Simulation summary

DFT (r2SCAN) gives Ca₂Sb₂O₇ (Imma) a share of the positive part of the expansion at 300 K that modes with a negative Grüneisen parameter cancel, by r2SCAN of 3 % and a mean linear thermal expansion at 300 K in the full quasi-harmonic approximation by r2SCAN of 7.9 10⁻⁶/K. In experiments on it, the linear thermal expansion coefficient is 9.07 10⁻⁶/K (298 to 1273 K, in situ high-temperature powder X-ray diffraction).